compound & symmetry & theory & result & experimental value \\
\hline
HfO2: monoclinic HfO2 with 1 N and 1 Si added, and 1 O removed, in charge state +2, structure b37e6f & - & PBEsol & E_rel (start = 0) 0.34 eV & - \\
ZrYTe(111) surface & No. 129 & PBE & work function φ 3.35 eV & - \\
CaZnP2O7 & C2 & r2SCAN & mass density 3.62 g/cm³; crystal binding energy relative to isolated atoms 5.32 eV atom⁻¹ & - \\
La(20-21) surface & No. 191 & PBE & work function φ 2.73 eV & La (P63/mmc): work function 3.5 eV (photoelectric measurement) \\